DFT results

compound; symmetry; method; average volume per atom [A^3/atom]; measured
AgAsCa; P63mc; DFT (r2SCAN); 22; AgAsCa (P-62m): volume 21.32 Å³/atom (diffraction)
Al3MgNi6; P21/m; DFT (r2SCAN); 12; -
Ag5CaZn2; Immm; DFT (r2SCAN); 19; -
Sn5As4S; I4/mmm; DFT (r2SCAN); 24; -